| compound | symmetry | method | average volume per atom [Å³/atom] | experiment |
|---|---|---|---|---|
| monoclinic Cu2CdGeTeS3 | Cm | DFT-HSE06 | 22.1 | - |
| monoclinic Cu2ZnSiTe2Se2 | C2 | DFT-r2SCAN | 23.8 | - |
| orthorhombic AgZn2InSe4 | Pmn2_1 | r²SCAN+rVV10 | 24.9 | - |
| trigonal neodymium oxysulphide | P-3m1 | r²SCAN+rVV10 | 18.5 | volume = 18.31 Å³/atom (diffraction) |
| rhombohedral Sr6BiAl(BO3)6 | R-3 | DFT-HSE06 | 12.4 | - |
| LaOBr | P4/nmm | rev-vdW-DF2 | 21.2 | volume = 21.07 Å³/atom (diffraction) |
| TiNi3Al2 | P-3m1 | DFT-r2SCAN | 12.2 | - |
| orthorhombic TiPtSi | Pnma | DFT-r2SCAN | 14.8 | - |
| hexagonal Nb2InB | P6_3/mmc | DFT-r2SCAN | 16.5 | - |
| ScRu3Al2 | Cmmm | DFT-r2SCAN | 14.3 | - |
| DyFe2Ge2 | I4/mmm | DFT-r2SCAN | 16.6 | volume = 16.36 Å³/atom (diffraction) |
| Cu2BeSiTe4 | I-4 | HSE06+D3 | 23.9 | - |
| Y6Cu11O24 | P-1 | r²SCAN+U | 11.1 | - |
| monoclinic AgI2 | C2/m | r²SCAN+rVV10 | 33.7 | - |
| monoclinic BaRhBi | C2/m | DFT-PBEsol | 28.7 | - |
| antiperovskite Ca3GeN | - | DFT-r2SCAN | 22.0 | volume = 21.53 Å³/atom (diffraction) |